Simulation summary

revPBE run on Ca₄GdO₁₀B₃ [Cm, No. 8] finished: calculated band-gap energy = 3.15 eV
RPBE run on Ba3Tb2P4S16 [Pbcn] (remark: 4f levels left out) finished: calculated band-gap energy = 2.51 eV
PBE0 run on VAgRb₂S₄ [Fddd, No. 70] finished: calculated band-gap energy = 3.14 eV
r2SCAN0 run on Gd₂Ba₃P₄S₁₆ [Pbcn, No. 60], at the r²SCAN equilibrium geometry finished: calculated band-gap energy = 4.33 eV
PBE run on NiNb2O6 [Pbcn] finished: calculated band-gap energy = 1.40 eV; vs experimental value: band gap 2.2 eV (columbite-type orthorhombic)
G₀W₀@r2SCAN run on cubic Y₂O₃, at the r²SCAN equilibrium geometry finished: calculated band-gap energy = 6.23 eV; vs experimental value: band gap 5.6 eV (cubic)
r2SCAN+rVV10's gap plus its shift to 300 K, by r2SCAN's harmonic phonons, and in part a learned potential's expansion of a structure that it relaxed and DFT didn't run on Ga4SnSe7 [Pc], on the r2SCAN+rVV10 structure finished: calculated band-gap energy = 1.77 eV; vs experimental value: band gap 2.55 eV
HSE06 run on alpha-Ta₂SrO₆ finished: calculated band-gap energy = 4.82 eV; vs experimental value: band gap 4.4 eV (orthorhombic)
PBE0 run on Tl4Ta2S11 [P-1] finished: calculated band-gap energy = 3.05 eV
PBEsol-1/2 run on Nd₁₀OSe₁₄ [I4₁/acd, No. 142], geometry: r2SCAN-rVV10 (remark: 4f levels left out) finished: calculated band-gap energy = 2.66 eV
PBE+D3 run on MnBaO₃ [P6₃mc, No. 186] finished: calculated band-gap energy = 1.83 eV
rVV10 run on alpha-Cd₃P₂ finished: calculated band-gap energy = 0.00 eV; vs experimental value: band gap 0.5 eV
G₀W₀@r2SCAN run on NbS2Cl2 [C2/m], on the r2SCAN+rVV10 structure finished: calculated band-gap energy = 2.85 eV; vs experimental value: band gap 1.89 eV (single crystal, 298 K, indirect, optical absorption)
B3LYP run on 2MC-Sb₅O₇I, geometry: r2SCAN-rVV10 finished: calculated band-gap energy = 3.97 eV; vs experimental value: optical gap 3.3 eV (2MC, single crystal, 298 K, optical absorption edge)
HSE06 run on yttrium aluminum garnet (Al₅Y₃O₁₂) finished: calculated band-gap energy = 6.29 eV; vs experimental value: band gap 8.0 eV
HSE06 run on chalcopyrite SnCdP₂ [I4̄2d, No. 122] finished: calculated band-gap energy = 1.17 eV; vs experimental value: band gap 1.17 eV
PBEsol run on BaGa4Se7 [Pc] finished: calculated band-gap energy = 1.56 eV; vs experimental value: band gap 2.64 eV
an optimally tuned hybrid with spin-orbit coupling run on CuAg₃S₂ [I4₁/amd, No. 141], at the r²SCAN equilibrium geometry finished: calculated band-gap energy = 0.95 eV; vs experimental value: optical gap 1.05 eV (at room temperature, by diffuse reflectance, on a powder)
r2SCAN+rVV10 run on Th₂Se₅ [Pbcn, No. 60] finished: calculated band-gap energy = 0.99 eV
QSGW with the vertex run on GaAs, at the r²SCAN equilibrium geometry finished: calculated band-gap energy = 1.60 eV; vs experimental value: band gap 1.43 eV (bulk)
G₀W₀@HSE06 with spin-orbit coupling run on Fe₂CdO₄ spinel ferrite, after r2SCAN+U structural relaxation finished: calculated band-gap energy = 4.21 eV; vs experimental value: band gap 2.3 eV (n-type)
rev-vdW-DF2 run on SbTeI [C2/m, No. 12] finished: calculated band-gap energy = 0.72 eV; vs experimental value: SbTeI (phase not stated): optical gap 1.25 eV (along c, E parallel to c)
vdW-DF-cx run on In₄Te₃ [Pnnm, No. 58] finished: calculated band-gap energy = 0.09 eV; vs experimental value: band gap 0.46 eV
r2SCAN's gap plus its shift to 300 K, by r2SCAN's harmonic phonons, and in part a learned potential's expansion of a structure that it relaxed and DFT didn't run on rock-salt LiCl, at the r²SCAN equilibrium geometry finished: calculated band-gap energy = 6.20 eV; vs experimental value: band gap 9.4 eV
G₀W₀@PBE run on rock-salt KBr, geometry: r2SCAN-rVV10 finished: calculated band-gap energy = 7.26 eV; vs experimental value: band gap 7.6 eV
HSE06+D3 run on NaSc(SeO3)2 [Pnma] finished: calculated band-gap energy = 5.36 eV; vs experimental value: optical gap 5.5 eV (298 K, UV-vis diffuse reflectance)
mBJ run on paraelectric SbSI [Pnma, No. 62], geometry: r2SCAN-rVV10 finished: calculated band-gap energy = 2.04 eV; vs experimental value: optical gap 1.95 eV (paraelectric, 300 K, optical absorption edge)
HSEsol run on Na₃Li(SO₄)₂·6H₂O [R3c, No. 161] finished: calculated band-gap energy = 7.19 eV
an optimally tuned hybrid with spin-orbit coupling run on Li₂WO₆Te [P2₁/c, No. 14], at the r²SCAN equilibrium geometry finished: calculated band-gap energy = 5.65 eV
r2SCAN run on uvarovite (Cr₂Ca₃Si₃O₁₂) finished: calculated band-gap energy = 3.36 eV
PBE0 run on FeLa₄Sb₂S₁₀ [Pbcm, No. 57] finished: calculated band-gap energy = 2.84 eV; vs experimental value: FeLa4Sb2S10 (phase not stated): optical gap 1.0 eV
mBJ run on rock-salt AgF [Fm3̄m, No. 225], at the r²SCAN equilibrium geometry finished: calculated band-gap energy = 2.25 eV; vs experimental value: band gap 2.8 eV